crystal  symmetry  system  functional  remark  mean atomic volume [Å^3/atom]  observed
Co1 Si1  Pnma, orthorhombic  -0.5% axial strain in the [010] direction  GFN1-xTB (tight binding)  doubtful: it relaxed to a cell whose proportions differ from the given one's by over 8%  12.5  -
Ag1 Al6 Ba1  P4/mmm, tetragonal  -  PET-OMat-S (machine-learned potential)  -  21.9  -
Co6 Hf1 Sc4 Zr1  I4/mmm, tetragonal  -  HSE06  -  16.5  -
MgNiPd2  P4/mmm  -  PET-OMat-S (machine-learned potential)  -  14.3  -
Ag1 Li1 O4 Sr2  P4/mmm, tetragonal  -3% axial strain in the [001] direction  rVV10  -  13.9  -
Ti2Rh  I4/mmm  -3% uniaxial strain along [001]  mBEEF  -  14.9  -
AlInSe4  C2/m  -  rVV10  -  25.3  -
Al1 B1 N2  P3m1, trigonal  (0001) in-plane biaxial strain of +1%  PBEsol  -  8.4  -
Al4 As1 N2 P1  Cm, monoclinic  -  PBEsol  -  15.4  -
Be1 S2 Te2 Zn3  C2, monoclinic  -  MACE-MPA-0 (machine-learned potential)  -  22.9  -
AuZrAsO5  C2/c  -  r²SCAN0+SOC  -  14.6  -
B1 Ga2 In2 Sb5  I-4m2, tetragonal  -  PBEsol  -  28.4  -
Ca5 P8  C2/m, monoclinic  -  LDA  -  21.3  -
Nb1 W1 Zr1  Imma, orthorhombic  -  vdW-DF2  -  20.7  -
Br4 Cl2 Rb2 Te1  I4/m, tetragonal  -  vdW-DF-C09  -  31.6  -
rock-salt MgSe  Fm-3m, cubic  -  PBEsol  -  20.2  -
P4 Ta2 V1 W1  P-6m2, hexagonal  -  PBEsol  -  14.5  -
Al1 Ga1 P2  R3m, rhombohedral  -  PBEsol  -  20.5  -
Ag1 K5 O2 Te1  P4/mmm, tetragonal  -  AM05  -  30.2  -
AgPd  I41/amd  -  MACE-MPA-0 (machine-learned potential)  -  16.6  -
Fe2 Ge2 La1  I4/mmm, tetragonal  -  HSEsol  -  16.5  -
Cd3 Hg1 Te4  R3m, rhombohedral  +2.25% axial strain in the [1-100] direction  PBEsol  -  34.5  -
Ti2IrAg  P4/mmm  -  HISS+SOC  -  15.7  -
Rh3 Sn1  I4/mmm, tetragonal  -  rSCAN  -  15.1  -
Bi1 La1 Li2 Te4  P2/m, monoclinic  -  BEEF-vdW  -  31.4  -
Ba2CaNbSe6  C2/m  -  MACE-MPA-0 (machine-learned potential)  doubtful: it relaxed to a cell whose proportions differ from the given one's by over 8%  30.4  -
LiBeP  P-6m2  -  PBEsol  -  12.1  LiBeP (P4/nmm): volume = 13.15 Å³/atom (diffraction)
Al1 N3 Sc2  P-3m1, trigonal  (0001) in-plane biaxial strain of -1.5%  SCAN  -  10.1  -
Al2 La1 Si2  P-3m1, trigonal  -  PBEsol  -  21.3  -
Mg2Zn2SSe3  R3m  -  r²SCAN+D3(BJ)+SOC  -  23.2  -
Mg3 Pt4 Zn1  I4/mmm, tetragonal  -  PET-OMAD-S (machine-learned potential)  -  14.9  -
Hg1 La1 Mg2 P3  P63/mmc, hexagonal  -  r2SCAN  -  24.1  -